Simulation summary

tetragonal Ca2P2Pb [P-4m2]
functional: PBE
remark: doubtful: the cell is unstable against strain in DFT
elastic stiffness c11: 82.90 GPa
elastic stiffness c12: 30.15 GPa
elastic stiffness c13: 26.21 GPa
elastic stiffness c33: 84.79 GPa
elastic stiffness c44: -15.90 GPa

CuAu-ordered AgInSe2, -1.5% biaxial strain in the (110) plane
functional: MACE-MPA-0+D3(BJ) (machine-learned potential)
volume per atom: 27.7 Å³ per atom
measured: unstrained AgInSe2 (I-42d): volume = 27.00 Å³/atom (diffraction)

C15 TaV2 [Fd-3m], -0.75% uniaxial strain along [001]
functional: PET-MAD-S 1.6 (machine-learned potential)
strain energy: 0.671 meV atom⁻¹
uniaxial stress σ (positive in tension): -1.843 GPa

Tl2SnTe3 [C2/m], +2.4% biaxial strain in the (001) plane
functional: rev-vdW-DF2
strain energy: 5.179 meV atom⁻¹
average in-plane normal stress (+ tensile, − compressive): 0.926 GPa

cubic Mn2S7Y2 [Fd-3m], spins ferromagnetic
functional: PBE+U
magnetic moment: 0.57 μB per atom

rhombohedral N4Nb2TiZr [R3m], -1% biaxial strain in the (0001) plane
functional: PBEsol
remark: doubtful
strain energy: 3.364 meV atom⁻¹

Li2Al2Se3Te [C2]
functional: PBE
volume per atom: 25.4 Å³ per atom

cubic O2Ti [Fm-3m]
functional: MS2
formation enthalpy: -3.03 eV per atom
measured: O2Ti (phase not stated): formation enthalpy = -224.6 kcal/mol

rhombohedral AsGaInP [R3m], +3.6% biaxial strain in the (0001) plane
functional: r2SCAN
εzz (z normal to the (0001) plane): -1.753 %

rhombohedral MgO2Zn [R3m]
functional: PBE0@PBE
calculated Eg (direct): 4.186 eV
measured: MgO2Zn (alloy, P63mc): band gap = 4.5 eV (film)

tetragonal BaBiFe2P [I4mm]
functional: PBEsol
D(E) averaged from about 0.2 eV below to about 0.2 eV above EF: 0.800 states/eV per atom
DOS spin polarization near EF: -16.86 %
maximum site-projected spin moment: 0.172 Bohr magnetons

orthorhombic MnN2Si [Pna2_1]
functional: PBEsol
lattice parameter along the a axis: 5.162 Å
b-axis length: 6.333 Å
cell length c: 5.080 Å
mass per unit volume: 4.441 g cm⁻³
mean NN distance: 1.818 Å
measured: a = 5.271, b = 6.521, c = 5.071 Å (diffraction, on the paper's own axes), density = 4.22 g/cm³ (β-NaFeO2 type, directly measured, not X-ray)